First-principles data

Within r2SCAN meta-GGA, La$_{2}$Cu$_{6}$In (P$\bar{3}$m1) is found to have a V/N of 18.4 Å^3/atom.

Within PET-OMAD-S (machine-learned potential), Sc$_{2}$C (P$\bar{3}$m1) is found to have a V/N of 17.5 Å^3/atom.

Within DFT-LDA, CuCd$_{2}$GaSe$_{4}$ (Pmn2$_{1}$) (remark: doubtful: it includes the strain energy of another functional's geometry) is found to have an enthalpy of formation of -0.46 eV per atom.

Within DFT (PBEsol), MnFe8Pt3Pd4 (P4mm) is found to have a V/N of 13.2 Å^3/atom.

Y2PdSi (P21/m) was studied in r2SCAN meta-GGA, where its enthalpy of formation equals -0.93 eV per atom.

InBi (P4/nmm) (biaxial ε$_{∥}$ = -2.4%, (100) plane) was studied in MS0 (remark: doubtful), where its D(E) averaged from about 0.2 eV below to about 0.2 eV above E$_{F}$ equals 0.249 states/eV per atom, its Fermi velocity averaged over the Fermi surface equals 6.938 10⁵ m/s and its strain-induced change in total energy equals 6.488 meV per atom.

MnFeCoNi$_{5}$ (Amm2) was studied in r2SCAN+rVV10, where its V/N equals 10.9 Å^3/atom.

Within PBEsol+DMFT, Ni$_{2}$Cu$_{7}$ (Immm) is found to have a largest long-lived d-shell local moment in the paramagnetic state of 0.228 μ_B, a largest instantaneous d-shell moment m$_{inst}$ of 1.000 μ_B and a quasiparticle mass enhancement factor m*/m$_{b}$ of 1.570.

HfTa3SiC2 (Cmcm) was studied in r2SCAN meta-GGA, where its mass per unit volume equals 13.24 g/cm³, its avg. NN distance r$_{NN}$ equals 2.244 Å, its lattice parameter a equals 3.314 Å, its lattice parameter b equals 10.41 Å, its lattice parameter c equals 11.25 Å and its mean radius of the first coordination shell around the tantalum site equals 2.225 Å.

Within MACE-MPA-0 (machine-learned potential), IrRh$_{2}$Fe$_{3}$Pt$_{2}$ (Fmmm) is found to have a Hill shear modulus of 112.1 GPa, an aggregate Young's modulus Y (VRH) of 289.2 GPa, a Poisson's ratio (Hill) of 0.290, a polycrystalline longitudinal sound velocity of 5.192 km s⁻¹, a v$_{t}$ (polycrystal) of 2.824 km s⁻¹ and a Debye temperature Θ$_{D}$ from the average sound velocity of 388.1 K.

tetragonal Sr$_{2}$NiWO$_{6}$ (+1% axial strain in the [001] direction) was studied in r2SCAN meta-GGA, where its lattice parameter a equals 5.536 Å, its lattice parameter c equals 8.039 Å, its mass per unit volume equals 6.925 g/cm³, its avg. NN distance r$_{NN}$ equals 2.074 Å, its shortest bond length from O to its first coordination sphere equals 1.920 Å and its longest O–neighbour distance in the first coordination sphere equals 2.084 Å. When Sr2NiWO6 (tetragonal double perovskite, I4/m) is measured, the density is 6.97 g/cm³ (powder, nanostructure, 292 K, X-ray density, nanocrystalline, 49 nm crystallites, XRD Rietveld refinement). When unstrained Sr2NiWO6 (I4/m) is measured, a = 5.541, c = 7.926 Å (1.5 K, neutron powder diffraction).

Within PET-OMat-S (machine-learned potential), Hf$_{2}$Ni$_{6}$B (Fm$\bar{3}$m) is found to have a lowest zone-centre optic mode frequency (negative when imaginary) of 41.07 cm⁻¹.